According to an optimally tuned hybrid, K2CO3 [P63/mmc] has a computed band gap Eg of 8.04 eV.
According to r2SCAN meta-GGA, NaLa2CuTe6 [P4/nmm, No. 129] has a computed band gap Eg of 0.00 eV.
According to r²SCAN+U, Pb2FeReO6 [I4/mmm, No. 139] has a computed band gap Eg of 0.00 eV.
According to r²SCAN+rVV10, B7O9F3 [P1, No. 1] has a computed band gap Eg of 7.55 eV.
According to r2SCAN meta-GGA, RaLaMn2O6 [P4/mmm] has a computed band gap Eg of 0.00 eV.
According to r²SCAN+rVV10, FrLaS2 [R-3m, No. 166] has a computed band gap Eg of 2.73 eV.
At the HSE06 hybrid DFT level, Cs4Sn3I2Br10 [C2/m, No. 12] shows a computed band gap Eg of 0.57 eV.
According to r²SCAN+U, NiMnFe2O6 [R3] has a computed band gap Eg of 1.44 eV.
At the HSE06 hybrid DFT level, Cs2Li4Te3 [I4/mmm, No. 139] shows a computed band gap Eg of 3.08 eV.
At the HSE06 hybrid DFT level, Rb2ThO2Cl2 [I4/mmm, No. 139] shows a computed band gap Eg of 5.03 eV.
At the HSE06 hybrid DFT level, Y2Mg3Sb4 [P-3m1, No. 164] shows a computed band gap Eg of 0.57 eV.
At the DD-r²SCANH with spin-orbit coupling level, ThS2O7(SO4) [C2, No. 5] shows a computed band gap Eg of 9.27 eV.
According to r2SCAN meta-GGA, Tl3PS6 [P1, No. 1] has a computed band gap Eg of 2.02 eV.
According to PBE+U, orthorhombic YMnO3 [Pnma, No. 62] has a computed band gap Eg of 0.59 eV. Experimentally, YMnO3 (hexagonal, P63cm) has an optical gap of 1.28 eV (single crystal, 298 K, absorption edge).
At the optB86b-vdW level, simple cubic P shows a computed band gap Eg of 0.00 eV. When P (black phosphorus (orthorhombic), Cmce) is measured, the band gap is 0.33 eV (4.4 K, scanning tunneling spectroscopy).
According to HSE06 hybrid DFT, AlB3O6 [C2/c, No. 15] has a computed band gap Eg of 6.80 eV.
At the r²SCANh level, Li5Lu5Mg2O12 [I-4m2, No. 119] shows a computed band gap Eg of 5.52 eV.
According to r²SCAN+U, NaCrTiO4 [P1, No. 1] has a computed band gap Eg of 2.62 eV.
According to HSE06 hybrid DFT, BSe [R-3m, No. 166] has a computed band gap Eg of 2.65 eV.
At the r2SCAN meta-GGA level, hcp Re (NSP calculation) shows a computed band gap Eg of 0.00 eV. Experiment gives Re (P63/mmc) a band gap of 0 eV (a metal, no gap).
At the HSE06 hybrid DFT level, KAs [P2_12_12_1, No. 19] shows a computed band gap Eg of 1.33 eV.
According to DD-r²SCANH with spin-orbit coupling, NaLi3WO5 [P-1, No. 2] has a computed band gap Eg of 6.47 eV.
At the HSE06 hybrid DFT level, otavite (CdCO3) [R-3c, No. 167] shows a computed band gap Eg of 4.83 eV.
According to HSE06 hybrid DFT, LiMn2AgAs2 [P4/nmm, No. 129] has a computed band gap Eg of 1.42 eV.
According to r²SCAN+rVV10, CsLuHf2O6 [Cmcm, No. 63] has a computed band gap Eg of 4.94 eV.
At the HSE06 hybrid DFT level, Cs2Si2O3S2 [Cmc2_1, No. 36] shows a computed band gap Eg of 5.04 eV.
According to optB86b-vdW, Li(NH3)Br [P2_1, No. 4] has a computed band gap Eg of 4.48 eV.
According to r²SCANh, La4Ti3O9S3 [P4/nmm, No. 129] has a computed band gap Eg of 1.95 eV.
At the r2SCAN meta-GGA level, V4PdP5 [P6_3/mmc, No. 194] shows a computed band gap Eg of 0.00 eV.
At the G0W0 with spin-orbit coupling level, cubic CsPbCl3 [Pm-3m] shows a computed band gap Eg of 2.46 eV.
At the r²SCAN+rVV10 level, La2Pt3Pb2Bi2 [P3m1, No. 156] shows a computed band gap Eg of 0.00 eV.
According to HSE06 hybrid DFT, HfGeF8 [Cccm, No. 66] has a computed band gap Eg of 8.45 eV.